Calculated properties

Ag3Ni2F7 in I4/mmm, at 16 GPa
functional: GGA-PBEsol
atomic volume: 11.2 A^3/atom

PtN2 in Pa-3, -0.5% biaxial strain in the (111) plane
functional: HSE
lattice parameter along the a axis: 4.774 Å
D<sub>calc</sub>: 13.62 g/cm³
mean nearest-neighbour distance: 1.629 Å
shortest N nearest-neighbour distance: 1.413 Å
first-shell N bond distance (max.): 1.415 Å
out-of-plane strain normal to (111): 0.429 %
experiment: unstrained PtN2 (Pa-3): a = 4.804 Å (synchrotron X-ray diffraction)

CoAgCuAl in Pmmm
functional: EAM (force field)
remark: doubtful: it relaxed to a cell whose proportions differ from the given one's by over 8%
isotropic shear modulus μ (Hill approximation): 42.00 GPa
Young's modulus (Voigt–Reuss–Hill average): 113.7 GPa
isotropic Poisson ratio (VRH): 0.353
longitudinal sound velocity v<sub>l</sub> (polycrystalline): 5.003 km s⁻¹
aggregate shear-wave velocity V<sub>S</sub>: 2.382 km s⁻¹
Debye temperature Θ<sub>D</sub> from the average sound velocity: 327.7 K

InAl<sub>3</sub>N<sub>3</sub>As in Cm, keeping the InAl<sub>3</sub>N<sub>3</sub>P lattice
functional: HSE
theoretical bandgap energy: 0.00 eV

Cu<sub>2</sub>Co<sub>2</sub>Al<sub>7</sub> in C2/m
functional: MACE-MPA-0 (machine-learned potential)
lowest q = 0 optical phonon frequency ν<sub>opt</sub> (minus sign if imaginary): 96.28 1/cm

SnVPt<sub>2</sub>Se<sub>8</sub> in P2/m
functional: r2SCAN+rVV10
formation energy per atom: -0.50 eV per atom

Sr2NiSeO6 in I4/m, on the lattice of Sr2NiTeO6
functional: GGA-PBEsol
magnetic moment per atom: 0.20 μ_B/atom

GeF4 in I-43m
functional: DFT-LDA
median optical transition energy: 12.59 eV

PbMg2As2O8 in R-3
functional: WC
remark: doubtful: it includes the strain energy of another functional's geometry
formation energy per atom: -1.76 eV per atom

V<sub>2</sub>Mo<sub>2</sub>O<sub>7</sub> in C2/m
functional: r²SCAN
D(E) averaged from about 0.4 eV below to about 0.4 eV above E<sub>F</sub>: 0.282 states/eV per atom
spin polarization near the Fermi level: 67.12 %
largest single-site spin moment (m<sub>max</sub>): 1.884 μ_B

Bi<sub>2</sub>STe<sub>2</sub> in Cm
functional: HSE06@PBE
theoretical bandgap energy: 0.82 eV
experiment: Bi2STe2 (R-3m): band gap = 0.22 eV (polycrystal, from the Seebeck coefficient against temperature)

PdAuAgIn in F-43m
functional: BLYP
atomic volume: 19.4 A^3/atom

Ni<sub>2</sub>BC in Cc
functional: HSE
theoretical bandgap energy: 0.00 eV

As<sub>4</sub>Se<sub>2</sub>S<sub>3</sub> in C2/c, uniaxial strain ε = -3.6% along [100]
functional: MGGAC
directional harmonic mean hole mass ⟨1/m<sub>h</sub>*⟩⁻¹: 0.475 m_e
median optical transition energy: 4.831 eV

Pt<sub>8</sub>Li in I4/mmm
functional: r²SCAN
atomic volume: 14.8 A^3/atom

Ca<sub>3</sub>CrN<sub>3</sub> in Cmcm, keeping the Ca<sub>3</sub>TiN<sub>3</sub> lattice
functional: r²SCAN
D(E) averaged from about 0.4 eV below to about 0.4 eV above E<sub>F</sub>: 0.190 states/eV per atom
spin polarization near the Fermi level: 60.80 %
largest single-site spin moment (m<sub>max</sub>): 0.941 μ_B